NbPd [Pnma]
functional: DFT-r2SCAN
largest local moment: 0.75 μ_B
magnetisation μ0M: 0.41 T
magnitude of the spin polarisation P at the Fermi energy: 46 %
ferromagnetic stabilization energy relative to the lowest competing magnetic order: 6 meV per magnetic atom

V7Te [Fd-3m]
functional: DFT-r2SCAN
remark: the magnetic order is undecided
largest local moment: 0.61 μ_B
magnetisation μ0M: 0.08 T
magnitude of the spin polarisation P at the Fermi energy: 25 %

Ni26Bi15S16 [Pm]
functional: DFT-r2SCAN
remark: the magnetic order is undecided
largest local moment: 0.64 μ_B
magnetisation μ0M: 0.01 T
magnitude of the spin polarisation P at the Fermi energy: 0.00 %
ferromagnetic stabilization energy relative to the lowest competing magnetic order: 2 meV per magnetic atom

LiNi7Mo8O32 [P2]
functional: DFT-r2SCAN
largest local moment: 1.64 μ_B
magnetisation μ0M: 0.00 T
ferromagnetic stabilization energy relative to the lowest competing magnetic order: -4 meV per magnetic atom

AlV2O4 [R3m]
functional: DFT-r2SCAN
largest local moment: 1.93 μ_B
magnetisation μ0M: 0.33 T
ferromagnetic stabilization energy relative to the lowest competing magnetic order: -122 meV per magnetic atom

SrZrSb [I4/mmm]
functional: r2SCAN+rVV10
remark: the magnetic order is undecided
largest local moment: 0.08 μ_B
magnetisation μ0M: 0.03 T
magnitude of the spin polarisation P at the Fermi energy: 6 %
ferromagnetic stabilization energy relative to the lowest competing magnetic order: 3 meV per magnetic atom

AgPtO3 [Cmcm]
functional: r2SCANh
remark: the magnetic order is undecided
largest local moment: 0.24 μ_B
magnetisation μ0M: 0.20 T
ferromagnetic stabilization energy relative to the lowest competing magnetic order: 9 meV per magnetic atom

Ba2ScReO6 [Fm-3m]
functional: DFT-r2SCAN
largest local moment: 0.84 μ_B
magnetisation μ0M: 0.00 T
magnitude of the spin polarisation P at the Fermi energy: 0.00 %
ferromagnetic stabilization energy relative to the lowest competing magnetic order: -15 meV per magnetic atom
experimental value: ordered moment = 0.52 μB (powder, for Re, 6 K, elastic neutron scattering)